1. TbPO4 in I41/amd: DFT-PBE (remark: the highest polar mode's) zone-center TO phonon frequency 1008 cm^-1
2. M'-type YTaO4: r²SCAN+D4 E_form -3.61 eV/atom [experiment: formation enthalpy -2067 kJ/mol, or -3.571 eV/atom (M' monoclinic, powder, 298 K, oxide melt solution calorimetry with literature oxide enthalpies)]
3. CsCl-type HfRu: revTPSS magnetic moment per atom 0.00 μB per atom
4. NaYbS2 in #166: DFT-PBEsol length of lattice vector a 3.892 Å, cell parameter along the c axis 19.649 Å [experiment: a = 3.902, c = 19.91 Å (α-NaFeO2 type, X-ray diffraction)]
5. hexagonal La2O3: rVV10 length of lattice vector a 3.961 Å, cell parameter along the c axis 6.199 Å [experiment: a = 3.93, c = 6.12 Å (powder X-ray diffraction)]
6. thortveitite-type Mn2P2O7 in #12: r²SCAN+D4 mean atomic volume 11.4 Å³/atom [experiment: volume 11.45 Å³/atom (diffraction)]
7. B1 CdO: r²SCAN0 NAC-corrected ω_max at Γ 500 cm^-1, longitudinal-optical (LO) phonon frequency at the Brillouin zone center 500 cm^-1 [experiment: zone-centre LO phonon 527 cm⁻¹ (cubic)]
8. HgCl in #139: PET-MAD (a learned potential that was trained on r²SCAN), at its own relaxed structure and not DFT's mean atomic volume 28.3 Å³/atom [experiment: volume 27.35 Å³/atom (diffraction)]
9. sulvanite Cu3NbS4: r²SCAN+rVV10 length of lattice vector a 5.441 Å [experiment: a = 5.5 Å (X-ray diffraction)]
10. LaB6 in #221: rVV10 E_form -0.56 eV/atom [experiment: formation enthalpy -400 kJ/mol, or -0.592 eV/atom (cubic hexaboride)]
11. Li2PbGeS4 in I-42m, on the r2SCAN structure: G0W0 from PBE calculated smallest valence-to-conduction band separation at the same k-point 3.36 eV
12. Pb4V2O4(Se2O5)(SeO3)4 in #43: DFT-PBEsol length of lattice vector a 12.218 Å, unit cell dimension b 24.954 Å, cell parameter along the c axis 13.054 Å [experiment: a = 12.215, b = 25.029 Å (single crystal, 296 K, single-crystal X-ray diffraction, on the paper's own axes)]
13. body-centered cubic K: rVV10 G (polycrystalline average) 1.25 GPa, E_iso 3.43 GPa, polycrystalline Poisson's ratio ν 0.366, C11 4.7 GPa, C12 4.1 GPa, C13 4.1 GPa [experiment: shear modulus 1.3 GPa (bcc), Young's modulus 3.4 GPa, Poisson's ratio 0.35 (bcc, 298 K, annealed), C11 3.715 GPa (single crystal), C12 3.14 GPa (bcc, single crystal, 298 K)]
14. D03-ordered Fe3Al: optB88-vdW bulk elastic modulus 179 GPa [experiment: bulk modulus 147 GPa (sound velocities)]
15. enargite-type Cu3PS4: rev-vdW-DF2 length of lattice vector a 7.243 Å, unit cell dimension b 6.317 Å, cell parameter along the c axis 6.069 Å [experiment: a = 7.289, b = 6.334, c = 6.083 Å (single crystal, 296 K, single-crystal XRD, on the paper's own axes)]
16. ZrSe3 in #11, at the r2SCAN+rVV10 geometry: PBE0 calculated E_gap 1.67 eV [experiment: optical gap 1.25 eV (ZrSe3 type)]